Compound  Symmetry  System  experimental value  Functional  Remark  Result
InZn3  Pmm2  on the lattice of CdZn3  -  LDA (VWN)  -  density of states within about 0.2 eV of the Fermi level 0.362 states/eV per atom; mean Fermi velocity 11.48 10⁵ m/s
SbGa<sub>3</sub>Al<sub>2</sub>N<sub>6</sub>  P3m1  -  -  DFT-r2SCAN  -  formation energy -0.6 eV/atom
MoWO<sub>4</sub>  P2/c  -  -  MACE-MPA-0 (machine-learned potential)  doubtful: it relaxed to a cell whose proportions differ from the given one's by over 8%  lowest optical phonon at the zone centre (negative if imaginary) 100.1 cm⁻¹
K<sub>4</sub>OI<sub>2</sub>  I4/mmm  biaxial ε<sub>∥</sub> = +1%, (100) plane  -  DFT-PBE  -  energy relative to the unstrained cell 0.555 meV/atom; mean in-plane stress, positive in tension 0.284 GPa
Mo<sub>3</sub>TiN<sub>4</sub>  P-6m2  -  -  DFT-PBEsol  -  elastic constant C33 752.1 GPa; elastic constant C44 243.6 GPa
Fe7Co  P2/m  -3% uniaxial strain along [010], other dimensions held  -  DFT-PBEsol  -  magnetic moment 2.1 μB/atom
NbOS  -  sheet, +1.2% biaxial strain in its plane  -  DFT-r2SCAN  -  calculated band gap 0.0 eV
Ga<sub>3</sub>InSc<sub>2</sub>N<sub>6</sub>  Pm  biaxial ε<sub>∥</sub> = +2%, (001) plane  -  DFT-PBEsol  -  volume 11 Å³/atom
SnNbBa<sub>2</sub>O<sub>6</sub>  P4/mmm  external pressure of 5 GPa  -  DFT-PBE  -  volume 14 Å³/atom
HfTiN<sub>2</sub>  P-6m2  -  -  PET-OMat-S (machine-learned potential)  -  volume 13 Å³/atom
Ni<sub>2</sub>PAs  Amm2  uniaxial [010] strain of +4.5%, laterally clamped  -  DFT (LDA)  -  density of states within about 0.4 eV of the Fermi level 0.593 states/eV per atom
Re<sub>3</sub>B  Cmcm  biaxial ε<sub>∥</sub> = -1.5%, (001) plane  -  DFT-r2SCAN  -  density of states within about 0.2 eV of the Fermi level 0.540 states/eV per atom; mean in-plane stress, positive in tension -9.097 GPa
Ti3HfCN3  R3m  -  -  DFT-PBE  -  formation energy -1.5 eV/atom
CaCl2-type VO2  Pnnm  -  VO2 (P21/c): volume 9.79 Å³/atom (diffraction)  PET-OMat-S (machine-learned potential)  doubtful: it relaxed to a cell whose proportions differ from the given one's by over 8%  volume 10 Å³/atom
Ga<sub>2</sub>SeS  R3m  -  -  PBE+D3(BJ)  -  formation energy -0.6 eV/atom
In10GaGe  C2  -  -  DFT-r2SCAN  -  density of states within about 0.4 eV of the Fermi level 0.441 states/eV per atom
SnGeSb<sub>4</sub>Te<sub>8</sub>  R-3m  -  -  rVV10  -  lattice constant a 4.399 Å; lattice constant c 83.45 Å; density 6.052 g/cm³; mean distance to the nearest neighbour 3.088 Å; shortest distance from Te to its first shell of neighbours 3.055 Å; longest distance from Te to its first shell of neighbours 3.252 Å
AlInSb<sub>2</sub>  Cm  uniaxially strained by -2% along [001]  -  DFT-PBEsol  -  volume 32 Å³/atom
Mo<sub>2</sub>S<sub>3</sub>Se  -  nanosheet  -  DFT-r2SCAN  doubtful  electron affinity 3.9 eV
Cd<sub>4</sub>Mg<sub>2</sub>S<sub>3</sub>Te<sub>3</sub>  P3m1  -  -  PET-OMat-S (machine-learned potential)  -  shear modulus (Hill average) 14.30 GPa; Young's modulus (Hill average) 38.47 GPa; elastic constant C11 62.37 GPa; elastic constant C12 34.43 GPa; elastic constant C13 27.23 GPa; elastic constant C33 71.10 GPa
ZnCd<sub>2</sub>CuO<sub>4</sub>  P3m1  -  -  DFT-PBE  -  formation energy -0.9 eV/atom
WTa<sub>3</sub>C<sub>4</sub>  C2/c  uniaxially strained by +0.8% along [100]  -  DFT (LDA)  -  lattice constant a 10.85 Å; lattice constant b 6.228 Å; lattice constant c 5.375 Å; density 15.04 g/cm³; mean distance to the nearest neighbour 2.185 Å; shortest distance from Ta to its first shell of neighbours 2.181 Å
trigonal Se  P3<sub>2</sub>21  -  highest zone-centre phonon 237 cm⁻¹ (Raman-active A1 mode)  MACE-MPA-0+D3(BJ) (machine-learned potential)  doubtful: it relaxed to a cell whose proportions differ from the given one's by over 8%; without LO-TO splitting  highest zone-center phonon 206 cm-1
Hf<sub>2</sub>TiKO<sub>6</sub>  Fm-3m  -  -  DFT-PBEsol  -  density of states within about 0.2 eV of the Fermi level 0.411 states/eV per atom; spin polarisation near the Fermi level 96.98 %; largest spin moment on one atom 1.207 μB
Cd<sub>2</sub>SeTe  P-4m2  -  -  DFT-PBEsol  -  formation energy -0.5 eV/atom
Sn4S5Se3  Cm  -  -  revPBE  doubtful: it includes the strain energy of another functional's geometry  formation energy -0.3 eV/atom
NbKSe<sub>3</sub>  R3m  -  -  MACE-MPA-0 (machine-learned potential)  -  lowest optical phonon at the zone centre (negative if imaginary) 33.49 cm⁻¹
BiPbAu<sub>4</sub>  F-43m  -  -  MACE-MPA-0 (machine-learned potential)  without LO-TO splitting  highest zone-center phonon 151 cm-1
BeZnS2  I-42d  -  -  DFT-PBE  -  hole mass (harmonic mean over directions) 0.459 m_e; shear modulus (Hill average) 46.78 GPa; Young's modulus (Hill average) 117.5 GPa; elastic constant C11 124.9 GPa; elastic constant C12 59.85 GPa
LaIBr  P63mc  -  -  MACE-MPA-0 (machine-learned potential)  doubtful: it includes the strain energy of another functional's geometry  energy relative to the P-6m2 order -5.985 meV/atom
PbGe  F-43m  on the lattice of SnGe  -  DFT-PBEsol  -  bulk modulus 66 GPa
LiCsH<sub>4</sub>SO<sub>5</sub>  Cm  -  -  DFT-PBE  doubtful  hole mass (harmonic mean over directions) 3.288 m_e